## Sn2HfTe4Se2, sheet
DFT (PBEsol) results
workfunction: 5.20 eV

## Ti₅Zr in P6̄m2, +2% axial strain in the [112̄0] direction
DFT-LDA results
DOS near EF (about ±0.2 eV): 1.071 states/eV per atom

## Ba2FeVO6 in Pmm2
DFT (PBEsol) results
magnetic moment per atom: 0.37 Bohr magnetons per atom

## ScBN₂ in Amm2
DFT (PBEsol) results
lattice parameter a: 13.69 angstrom
lattice parameter b: 4.959 angstrom
length of lattice vector c: 4.553 angstrom
crystal density: 3.602 g/cm3
average nearest-neighbour interatomic distance: 1.597 angstrom

## LuScF₆ in P2/m
DFT (PBEsol) results
heat of formation: -3.91 eV atom⁻¹

## Pt₂MoSi₃ in Pmc2₁, +2% axial strain in the [100] direction
DFT (PBEsol) results
DOS near EF (about ±0.4 eV): 0.209 states/eV per atom
total energy per atom referenced to zero strain: 4.157 meV per atom
σ_uniaxial (tensile > 0): 4.548 GPa

## NbTaAg₂O₆ in R3
PET-OMAD-S+D3(BJ) (machine-learned potential) results
mean atomic volume: 11.7 Å³ per atom

## HfSiC₂ in Cm, (001) biaxial strain, ε = -3%
PET-MAD-S 1.6 (machine-learned potential) results
mean atomic volume: 11.4 Å³ per atom

## Ga₂Y₅N₇ in R3m
DFT (PBEsol) results
mean atomic volume: 16.0 Å³ per atom

## CsCl-type InPd, (001) biaxial strain, ε = +3%
PET-MAD-S 1.6 (machine-learned potential) results
remark: without LO-TO splitting
highest Γ-point phonon frequency: 131 cm⁻¹

## neodymium oxyselenide in P3̄m1
PET-OMat-S (machine-learned potential) results
mean atomic volume: 19.7 Å³ per atom
measured: volume = 19.12 Å³/atom (diffraction)

## Sn2HfTiO6 in Fm-3m
DFT (PBE) results
remark: doubtful: it includes the strain energy of another functional's geometry
heat of formation: -2.37 eV atom⁻¹